Simulation summary

Crystal, Space group, System, Method, Remark, Atomic volume [Å³ per atom], experimental value
SnPb, #51, -, DFT (PBEsol), -, 38.0, -
delafossite InCuO₂, #166, -1.5% uniaxial strain along [11-20], r2SCAN meta-GGA, -, 13.6, unstrained InCuO2 (R-3m): volume = 13.60 Å³/atom (diffraction)
MgGeBi₂, #122, -, N12, -, 34.5, -
ZnIn2Cl4, C2/m, -, DFT-LDA, -, 22.5, -
Zn₂AuSc, #225, -, r²SCAN+SOC, -, 16.0, -
ordered GaP₀.₅As₀.₂₅Sb₀.₂₅, #156, +2% uniaxial strain along [1-100], PET-OMat-S (machine-learned potential), -, 24.0, -
ordered Na₀.₂₅Li₀.₇₅CuS, #12, -, PET-OMat-S+D3(BJ) (machine-learned potential), doubtful: it relaxed to a cell whose proportions differ from the given one's by over 8%, 13.9, -
Ga₄NP₂As, #160, at 6 GPa, DFT-LDA, -, 17.1, -
MgCdZn2S4, R3m, -, MACE-MPA-0 (machine-learned potential), -, 22.4, -
Al₂In₃P₄N, #160, -, r²SCAN+rVV10, -, 21.3, -
Sr2P2O2S3, C2/m, -, r²SCAN+rVV10, -, 19.2, -
Cu2CdVS2Se2, Fmm2, -, HISS, -, 21.4, -
SnGaZn₂Cd₄La₂, #21, -, DFT (PBEsol), -, 23.0, -
Cr3Si-type PtV₃, -, -, MS-PBEl, -, 13.6, volume = 13.89 Å³/atom (diffraction)
CMo₂, #164, -, AM05, -, 12.2, -
InCd₂AgS₄, #121, -4.5% biaxial strain in the (001) plane, DFT-LDA, -, 23.2, -
In7P2As2Sb3, R3m, +2.4% uniaxial strain along [0001], r2SCAN meta-GGA, -, 30.9, -
ZrOsIrAl, F-43m, -, PET-OMAD-S+D3(BJ) (machine-learned potential), -, 15.0, -
TiW₃, #123, -, DFT (PBEsol), -, 15.5, -
AlWO₄, #12, -1% biaxial strain in the (001) plane, PET-OMAD-S+D3(BJ) (machine-learned potential), -, 9.7, unstrained AlWO4 (C2/m): volume = 9.78 Å³/atom (diffraction)
Au₅Ta, #10, -, PET-OMat-S (machine-learned potential), -, 17.9, -
Sn₂SiGe₃, #8, -, HSE06 hybrid DFT, -, 26.1, -
Sr3PdAl3Ge2, P-62m, -, MACE-MPA-0 (machine-learned potential), -, 23.6, -
GaNaGeSe₄, #82, -, r2SCAN meta-GGA, -, 28.0, -
Cu₂BeGeTe₄, #121, -, r²SCAN+SOC, -, 25.7, -
Nb₃CuO₈, #15, -, MACE-MPA-0 (machine-learned potential), -, 12.2, Nb3CuO8 (P21/c): volume = 11.67 Å³/atom (diffraction)
Cu₂GeS₃, #36, -, r2SCAN meta-GGA, -, 18.3, -
ordered Sr₀.₅Ca₀.₅O, #166, -1.5% biaxial strain in the (11-20) plane, DFT (PBEsol), -, 14.9, -
TcNaRb₂O₄, #82, -, HSE06 hybrid DFT, -, 18.6, -
Hf4PdPt3Ge4, P-43m, -, PET-MAD-S 1.6 (machine-learned potential), -, 19.1, -
TiHf₅S₆, #189, -1% biaxial strain in the (0001) plane, r2SCAN meta-GGA, -, 16.6, -
BaO₂, #205, -, DFT (PBEsol), -, 18.5, BaO2 (I4/mmm): volume = 16.33 Å³/atom (diffraction)